DFT results

[PET-OMat-S (machine-learned potential)] tantalum titanium chromium phosphide Ta2TiCr3P3 (No. 38): volume per atom = 13.1 Å3/atom
[r2SCAN meta-GGA] Sr2MgZnBi4 intermetallic (No. 119): volume per atom = 31.0 Å3/atom
[r2SCAN+SOC] hafnium nitride Hf2N (No. 164): volume per atom = 15.5 Å3/atom
[r2SCAN+D3(BJ)] Sc2CF2 (No. 164): volume per atom = 12.2 Å3/atom
[r2SCAN+SOC] Rh4Cu intermetallic (No. 87): volume per atom = 13.4 Å3/atom
[DFT (PBEsol)] Zr2O (P-3m1): volume per atom = 15.7 Å3/atom
[PET-OMAD-S (machine-learned potential)] AuAsTe (No. 12): volume per atom = 24.6 Å3/atom
[DFT-LDA] PbS (P63/mmc): volume per atom = 25.4 Å3/atom [measured: PbS (Fm-3m): volume 26.06 Å³/atom (250 K, diffraction)]
[PET-MAD-S 1.6 (machine-learned potential)] Ga2Se3S2 (No. 8): volume per atom = 24.0 Å3/atom
[HSE06 hybrid DFT] A15 Nb3Ge: volume per atom = 16.9 Å3/atom [measured: volume 17.25 Å³/atom (diffraction)]
[r2SCAN meta-GGA] GaIn2As2Sb (No. 12): volume per atom = 23.3 Å3/atom
[HSE06 hybrid DFT] NbPtAg3Pd (Pm): volume per atom = 16.5 Å3/atom
[DFT (PBEsol)] zirconium titanium niobium antimonide ZrTiNbSb (No. 139): volume per atom = 19.0 Å3/atom
[HSE06 hybrid DFT] TiV5 intermetallic (No. 10): volume per atom = 13.7 Å3/atom
[SevenNet-0 (machine-learned potential)] CdZnCaTeO6 (No. 146): volume per atom = 13.0 Å3/atom
[r2SCAN meta-GGA] NiCaAsN (No. 129): volume per atom = 14.8 Å3/atom
[PET-MAD-S 1.6 (machine-learned potential)] Ti10B5CSi4 (Pm): volume per atom = 13.2 Å3/atom
[PET-OMat-S (machine-learned potential)] ruthenium tantalum niobium carbide Ru4TaNb3C6 (No. 1): volume per atom = 12.1 Å3/atom
[HSE06 hybrid DFT] wurtzite CdO (P63mc): volume per atom = 16.3 Å3/atom [measured: CdO (Fm-3m): volume 12.94 Å³/atom (diffraction)]
[DFT (PBEsol)] Cd2GePbAs4 (No. 42): volume per atom = 27.1 Å3/atom
[r2SCAN meta-GGA] aluminum oxide AlO (No. 71): volume per atom = 12.5 Å3/atom
[HSE06 hybrid DFT] In2Al2PSb3 (Cmm2): volume per atom = 29.5 Å3/atom
[vdW-DF3-opt1] cesium copper silver oxide Cs2CuAgO2 (No. 69): volume per atom = 24.6 Å3/atom
[LAK] RuPt7Al8 intermetallic (No. 221): volume per atom = 14.4 Å3/atom